Calculated properties

MACE-MPA-0 (machine-learned potential) run on LaAgZnIn (F-43m, no. 216) (remark: without LO-TO splitting) finished: top optical phonon = 130 cm-1
DFT-PBEsol run on SrLaRu2Ge2 (P4mm, no. 99) (remark: without LO-TO splitting) finished: top optical phonon = 257 cm-1
MACE-MPA-0+D3(BJ) (machine-learned potential) run on SrCa2Se3 (P-3m1) (remark: without LO-TO splitting) finished: top optical phonon = 254 cm-1
DFT-PBEsol run on infinite-layer SrCuO2 (P4/mmm) (remark: without LO-TO splitting) finished: top optical phonon = 519 cm-1; vs lab value: SrCuO2 (Cmcm): highest zone-centre phonon = 580 cm⁻¹ (single crystal, polarized far-infrared reflectivity fit)